crystal, space group, system, lab value, method, theoretical smallest direct gap [eV]
W3MoSe6Te2, Pm, -0.8% biaxial strain in the (001) plane, -, HSE06@PBE, 1.354
zinc cadmium oxide (Zn2CdO3), #36, biaxially strained by +1% in the (001) plane, -, PBE, 0.298
alpha-Si3N4, P31c, +4.5% shear strain between [1-100] and [0001], "unstrained Si3N4 (P31c): optical gap 5.6 eV (powder, diffuse reflectance edge)", BLYP, 4.747
strontium silver barium oxide (SrAg4BaO4), #5, -, -, r2SCAN+rVV10, 1.848